Simulation summary

| formula | symmetry | system | functional | CBM depth below vacuum [eV] | lab value |
|---|---|---|---|---|---|
| WS2 | No. 194 | atomically thin sheet, number of layers: 2 | PBE+D3(BJ) | 3.92 | WS2 (R3m): electron affinity = 3.62 eV (film, 1 layer, inverse photoemission with UPS) |
| (001) cubic ZrOS surface | - | 11.4 Å thick film | HSE06@PBE | 2.21 | - |
| (100) HfSi4C5 surface | No. 82 | 7.1 Å thick film | DFT (LDA) | 5.27 | - |
| (100) KCdSb surface | No. 129 | 19.2 Å thick film | DFT-PBE | 2.91 | - |